* AgCuF6 (R-3): hybrid DFT (HSE06) calculated energy gap 2.40 eV
* In2TeSe (P2/m): HSE06+D3(BJ) calculated energy gap 0.91 eV
* rhombohedral ordered Cs$_{0.5}$RbKLi$_{0.5}$Bi (R-3m): hybrid DFT (HSE06) calculated energy gap 0.66 eV
* orthorhombic BaCu$_{2}$Si (Pmmn), (010) face, 13.1 Å slab: vdW-DF-cx calculated energy gap 0.00 eV
* AgSbSe (Pnma), (010) surface, 4.3 Å film: DFT (PBEsol) calculated energy gap 0.42 eV
* KNaHg2Br6 (R-3), (11-20) surface, 3.6 Å film: EV93 calculated energy gap 2.95 eV
* tetragonal HfZr$_{4}$Zn (P4/mmm): hybrid DFT (HSE06) calculated energy gap 0.00 eV
* tetragonal YCo$_{2}$P$_{2}$ (P4/nmm), (100) face, 3.9 Å slab: PBEsol+SOC calculated energy gap 0.00 eV
* tetragonal Ta$_{3}$WMn$_{2}$ (P4/mmm), (110) face, 8.7 Å slab: hybrid DFT (HSE06) calculated energy gap 0.00 eV
* K$_{2}$NaScF$_{6}$, (100) slab, film thickness ~12 Å: hybrid DFT (HSE06) calculated energy gap 6.89 eV
* YAlO3 (Imma): HSE06@PBE calculated energy gap 6.24 eV
* monoclinic Bi$_{2}$Te$_{2}$S (C2/m): HSE06+D3(BJ) calculated energy gap 0.79 eV [measured: Bi2Te2S (R-3m): band gap 0.22 eV (polycrystal, from the Seebeck coefficient against temperature)]
* tetragonal Sr$_{4}$Sb$_{2}$N (I4/mmm): hybrid DFT (HSE06) calculated energy gap 0.00 eV
* LaNi$_{3}$Zn$_{2}$, (110) slab, ~12 Å thick, indexed on the ordered crystal's axes, outermost Ni replaced by Cu: hybrid DFT (HSE06) calculated energy gap 0.00 eV
* cubic TiRh$_{3}$ (Pm-3m), (111) face, 11.0 Å slab: HSEsol calculated energy gap 0.00 eV [measured: bulk TiRh3 (Pm-3m): band gap 0 eV (a metal, no gap)]
* Ti3VC3 (Cmcm), (001) surface, 4.3 Å film: DFT (LDA) calculated energy gap 0.00 eV
* orthorhombic Cs$_{2}$GeCl$_{3}$Br (Fmm2): N12-SX calculated energy gap 2.47 eV
* tetragonal Ti$_{2}$NbZn (I4/mmm), (100) face, 7.9 Å slab: r²SCAN+SOC calculated energy gap 0.00 eV
* tetragonal Ir$_{3}$Rh$_{5}$ (P4/mmm), (110) face, 3.8 Å slab: HISS calculated energy gap 0.00 eV
* monoclinic zirconium germanate (P2$_{1}$/c), (010) face, 4.7 Å slab: hybrid DFT (HSE06) calculated energy gap 4.58 eV
* monoclinic La$_{2}$AuP$_{2}$O (C2/m), (110) face, 11.9 Å slab: HSEsol+SOC calculated energy gap 0.79 eV
* Sr2MgAu (P4/mmm), (110) surface, 8.1 Å film: hybrid DFT (HSE06) calculated energy gap 0.00 eV
* Y2ScAlN4 (C2/m), (010) surface, 8.1 Å film: HSEsol calculated energy gap 1.59 eV
* trigonal Ru$_{3}$Pt$_{2}$Ni (P3m1), (11-20) face, 8.1 Å slab: DFT (PBEsol) calculated energy gap 0.00 eV